First-principles data

| compound | symmetry | system | theory | remark | mean atomic volume [A^3/atom] | experimental value |
|---|---|---|---|---|---|---|
| Pb2AsI | Amm2 | at 1 GPa | rev-vdW-DF2 | - | 31.8 | - |
| ordered GaP0.5As0.5 | #8 | +1.2% biaxial strain in the (010) plane | MACE-MPA-0 (machine-learned potential) | - | 22.6 | - |
| rock-salt nickel(II) oxide | - | - | DFT (PBE) | not the ground state; doubtful | 9.3 | volume = 9.12 Å³/atom (diffraction) |
| MgZnHf2O6 | R3 | - | DFT (r2SCAN) | - | 11.4 | - |
| ordered In0.5Ga0.25Al0.25As | #6 | +2% biaxial strain in the (001) plane | SevenNet-0 (machine-learned potential) | - | 27.2 | - |
| diamond cubic tin | - | - | DFT (PBEsol) | - | 34.8 | volume = 34.19 Å³/atom (diffraction) |
| Al2SiO5 | #63 | - | PET-MAD-S 1.6+D3(BJ) (machine-learned potential) | - | 9.1 | Al2SiO5 (P-1): volume = 9.19 Å³/atom (diffraction) |
| magnesium germanium nitride | #156 | - | DFT (LDA) | - | 11.7 | - |
| Rb3TiF7 | #127 | - | DFT (PBE) | - | 18.9 | volume = 18.28 Å³/atom (diffraction) |
| ordered In0.5Al0.5P0.5Sb0.5 | #115 | -3% uniaxial strain along [100] | DFT (PBEsol) | - | 26.7 | - |
| Ti8BiO7 | #65 | - | DFT (PBE) | - | 12.6 | - |
| ordered InSe0.75S0.25 | #156 | - | PBE+D3(BJ) | - | 28.4 | - |
| GePbCSn | #160 | - | DFT (LDA) | - | 23.4 | - |
| MgCd2CoO4 | #8 | - | DFT (r2SCAN) | - | 13.9 | - |
| HfCrN2 | #187 | - | DFT (PBEsol) | - | 10.0 | - |
| Na3GdI6 | C2 | - | PBE+U | - | 41.6 | - |
| Mg3SnO | #221 | - | DFT (PBEsol) | - | 16.4 | - |
| Al4Nb3C6 | #166 | - | DFT (PBE) | - | 11.4 | - |
| Ge5Si3 | P3m1 | - | DFT (PBE) | - | 22.5 | - |
| Ag2S | Cmcm | - | DFT (PBEsol) | - | 19.4 | Ag2S (P21/c): volume = 18.93 Å³/atom (diffraction) |
| CoTi2 | #225 | - | WC | - | 15.7 | CoTi2 (Fd-3m): volume = 12.70 Å³/atom (diffraction) |
| sodium lutetium sulfide | #166 | - | revPBE | - | 22.8 | volume = 21.49 Å³/atom (293 K, diffraction) |
| ZrSi2O6 | #21 | - | DFT (r2SCAN) | - | 17.1 | - |
| rock-salt sodium bromide | #225 | - | PET-OMat-S+D3(BJ) (machine-learned potential) | - | 25.6 | volume = 26.65 Å³/atom (305 K, diffraction) |